* Li<sub>2</sub>CdSn in No. 225: r2SCAN calculated energy band gap 0.00 eV
* CdCuS2 in P3m1: PBE calculated energy band gap 0.00 eV
* ordered Hf<sub>0.75</sub>Ti<sub>0.25</sub>C in No. 65, sheared by +3% between the [010] and [100] axes: WC calculated energy band gap 0.00 eV
* HgSnSe<sub>2</sub> in No. 166: HSEsol calculated energy band gap 0.00 eV
* KSrCO<sub>3</sub>F in No. 187: vdW-DF-cx calculated energy band gap 4.15 eV; vs measured: optical gap = 6.36 eV (single crystal, UV transmission cut-off wavelength)
* TiV in No. 65, lattice fixed to that of TiNb: LDA calculated energy band gap 0.00 eV
* K<sub>2</sub>ZnH<sub>2</sub>Br<sub>2</sub> in No. 123: PBE+D3(BJ) calculated energy band gap 0.81 eV
* NbMo<sub>3</sub>N<sub>4</sub> in No. 187, P-6m2 ordering, 12% unlike pairs: SCAN calculated energy band gap 0.00 eV
* TlGaSe2 in I222, +1% uniaxial strain along [010]: HSE06@PBE calculated energy band gap 0.89 eV; vs measured: unstrained TlGaSe2 (C2/c): band gap = 1.93 eV (indirect)
* cubic barium tin oxide: HSE06@PBE calculated energy band gap 2.50 eV; vs measured: band gap = 3.1 eV (perovskite)
* InGaSe2 in R3m, on the lattice of InGaS2: LDA (VWN) calculated energy band gap 0.67 eV
* Sc<sub>2</sub>InAlN<sub>4</sub> in No. 123: GW (G0W0@PBE) calculated energy band gap 1.83 eV
* PbGeTi<sub>2</sub>O<sub>6</sub> in No. 123, at 10 GPa: LDA calculated energy band gap 1.71 eV
* ordered Sn<sub>0.6</sub>Si<sub>0.4</sub> in No. 8, (001) plane strained biaxially by -1%: PBEsol calculated energy band gap 0.00 eV
* Ga<sub>3</sub>AlP<sub>3</sub>As in No. 156: HSE06 calculated energy band gap 1.78 eV
* MgPb2TeO6 in Fm-3m: HSE06 calculated energy band gap 3.79 eV